Simulation summary

Ti2V8GeSi5 (P1), neutral Ti-on-V antisite (site 4 of 4), 32-atom cell, from the pure elements / PET-OMat-S (machine-learned potential) / formation energy -0.30 eV
(100)-oriented In₃Ga₂Sn₂ surface (C2/m), film thickness 15.3 Å / r2SCAN+SOC / calculated band gap 0.00 eV
SnAg (P6₃/mmc) / HSEsol / density of states within about 0.4 eV of the Fermi level 0.328 states/eV per atom
Zr₂NiZn₃ (P6₃/mmc) / DFT-PBEsol / calculated band gap 0.00 eV
(100)-oriented Ti₂TaMo₆ surface (C2/m), film thickness 7.7 Å / vdW-DF2 / work function 4.20 eV
K₃ZrNb₂O₉ (P3̄m1), niobium-site tantalum, site fraction 1/6 / DFT-r2SCAN (remark: doubtful: two programs disagree under PBEsol) / substitution energy -0.79 eV
W5Mo3 (P4/mmm), (110) surface, 6.7 Å film / r2SCAN+SOC (remark: doubtful: it includes the strain energy of another functional's geometry) / surface energy 3.44 J/m2
(112̄0)-oriented C40 TaSi₂ surface, film thickness 3.2 Å / r2SCAN+SOC (remark: doubtful: it includes the strain energy of another functional's geometry) / surface energy 2.11 J/m2
ScGe₂ (C2/c), germanium-site aluminum (site 2 of 3), site fraction 1/32 / DFT-PBEsol / substitution energy 0.19 eV
(110)-oriented Cs₂TaBr₂I₄ surface (C2/m), film thickness 19.3 Å / DFT-r2SCAN (remark: doubtful: it includes the strain energy of another functional's geometry) / surface energy 0.07 J/m2
Y2FeAl5Ga (I4mm) / MACE-MPA-0 (machine-learned potential) / shear modulus (Hill average) 52.88 GPa / Young's modulus (Hill average) 130.3 GPa / highest zone-centre vibration of the computed cell 348.4 cm⁻¹ / energy of mixing from Y2FeGa6 and Y2FeAl6 in the Fm-3m structure 2.339 meV/atom / Poisson's ratio (Hill average) 0.232
(001)-oriented TiMoSi₄ surface (C2/m), film thickness 21.2 Å / DFT-PBEsol / density of states within about 0.2 eV of the Fermi level 0.532 states/eV per atom
AlGa₂Si₃P₃ (Cm) / DFT-r2SCAN / volume 20.3 Å³/atom
(0001)-oriented VPt₃ surface (P6₃/mmc), film thickness 8.9 Å / TM (remark: doubtful: it includes the strain energy of another functional's geometry) / surface energy 2.17 J/m2
ordered SrMg₀.₂₅Zn₀.₇₅ (Pmm2), strontium-site hafnium (next to 2 Mg and 5 Zn), site fraction 1/16 / vdW-DF3-opt2 / density of states within about 0.4 eV of the Fermi level 0.903 states/eV per atom
(010)-oriented Ca₂PF surface (Pmmn), film thickness 8.5 Å / DFT-PBEsol / surface energy 0.78 J/m2
GeI₂ (P6₃mc), isolated sheet, 4-layer slab / HSEsol / calculated smallest direct gap 2.647 eV / hole mass (harmonic mean over directions) 1.226 m_e; vs experimental value: bulk GeI2 (P-3m1): band gap = 2.59 eV (optical measurement)
(101̄0)-oriented Ti₂CoGa₃ surface (P6₃/mmc), film thickness 4.3 Å / DFT-r2SCAN / surface energy 1.61 J/m2
Sc₃RhGa₂ (P4/mmm), neutral scandium-on-gallium antisite, 24-atom supercell, referenced to the pure elements / DFT-r2SCAN / formation energy 1.95 eV
CaTi2O4-type MgAl₂O₄, aluminum-site gallium, site fraction 1/20 / DFT-HSE06 / calculated widest gap near the Fermi level 6.932 eV / calculated gap between filled and empty levels 6.932 eV
marcasite-type NiSe₂ / PET-OMat-S (machine-learned potential) / formation energy -0.25 eV/atom; vs experimental value: NiSe2 (Pa-3): formation enthalpy = -115.5 kJ/mol (298.15 K, direct reaction calorimetry)
MnPtTe₄ (P2/m) / DFT-PBEsol / density of states within about 0.4 eV of the Fermi level 0.548 states/eV per atom / spin polarisation near the Fermi level -33.46 % / largest spin moment on one atom 2.496 μB
(110)-oriented Zr₄CrZn₃ surface (P4/mmm), film thickness 9.3 Å / DFT-PBEsol / surface energy 1.88 J/m2
Y2PdGa (Fm-3m), (110) surface, 7.4 Å film / DFT (LDA) / density of states within about 0.2 eV of the Fermi level 0.787 states/eV per atom
Zr5Sb3 (P63/mcm), neutral Zr vacancy (5-fold site), 32-atom cell / DFT-PBEsol / density of states within about 0.4 eV of the Fermi level 0.746 states/eV per atom
MgRuO₄ (I4₁/a) / AM05 / net magnetic moment 0.17 μB/atom
(112̄0)-oriented CaHg₂ surface (P6/mmm), film thickness 7.3 Å / HSEsol / work function 3.81 eV
(110)-oriented Hf₂FePtSb₂ surface (I4̄2d), film thickness 6.6 Å / vdW-DF-cx / net magnetic moment 0.09 μB/atom
(110)-oriented zircon-type GdCrO₄ surface, film thickness 10.1 Å / DFT-PBEsol / spin polarisation near the Fermi level 98.17 % / largest spin moment on one atom 6.888 μB
SrZnO₂ (P3₁21) / DFT-PBEsol / mean electronic relative permittivity 4.007 / long-wavelength refractive index (mean over directions) 2.002 / birefringence (extraordinary less ordinary index) 0.007
B2 CoAl, cobalt-site zinc, site fraction 1/16 / LAK (remark: doubtful: it includes the strain energy of another functional's geometry) / substitution energy 1.56 eV
Mg₂Sc₂Pt₃ (R3̄m) / MS1 (remark: doubtful: it includes the strain energy of another functional's geometry) / formation energy -1.03 eV/atom